Computed values

r2SCAN+rVV10 gives Y4IrSe3 (space group Cmmm) a G of 42 GPa and a Young modulus of 105 GPa.
r²SCAN gives rhombohedral BaTiO<sub>3</sub> an average volume per atom of 13.0 Å³ per atom. In experiments on it, the volume is 12.84 Å³/atom (diffraction).
r²SCAN gives Zn<sub>2</sub>GeSe<sub>4</sub> (space group I-4) an enthalpy of formation of -0.60 eV per atom.
r2SCAN+rVV10 predicts that a La<sub>3</sub>In<sub>4</sub>Ge(101) slab (space group I4/mcm) has a surface energy of 1.05 J/m².
r2SCAN+rVV10 predicts that CsLuCdSe<sub>3</sub> (space group Cmcm) has an enthalpy of formation of -1.56 eV per atom.
r²SCAN gives Zr<sub>8</sub>SnSi<sub>7</sub>O<sub>32</sub> (space group I-4) a net spin moment of 0.00 μB/atom.
the study of a molecule's splitting in DFT (r2SCAN, on a path from the gas that only a learned potential relaxed) gives a VCo<sub>2</sub>Ni(111) slab (space group P4/mmm) (remark: on (111)) a r²SCAN barrier height E<sub>b</sub> for dissociative chemisorption of gaseous H<sub>2</sub>S of 0.00 eV.
DD-r2SCANH with spin-orbit coupling predicts that ZnBe<sub>2</sub>Te<sub>3</sub> (space group Cc) has a DD-r²SCANH direct–fundamental gap difference E<sub>g</sub>,dir − E<sub>g</sub> of 0.45 eV.
r2SCAN+rVV10 gives the (101) surface of gamma-TiAl (space group P4/mmm) an E<sub>vac</sub> − E<sub>F</sub> of 4.42 eV.
r²SCAN predicts that a ScSn<sub>7</sub>O<sub>16</sub>(100) slab (space group Immm) has a surface energy of 1.24 J/m².
DFT-LDA gives hexagonal CrSi<sub>2</sub> an enthalpy of formation of -0.46 eV per atom. In the lab, it shows a formation enthalpy of -80 kJ/mol, or -0.276 eV/atom (298 K).
HSE predicts that Hg<sub>2</sub>Mo<sub>2</sub>O<sub>7</sub> (space group P-1) has an average volume per atom of 15.9 Å³ per atom.